Simulation summary

We ran DFT-PBEsol on the hcp In (0001) surface (space group P6₃/mmc) (15.8 Å film) and found that its calculated band gap is 0.0 eV. When bulk In (I4/mmm) is measured, the band gap is 0 eV (a metal, no gap).
When a (110) film of CuAl (about 10 Å thick, with Bi for the outermost Al) is calculated with PBE+D3, the work function is 3.5 eV.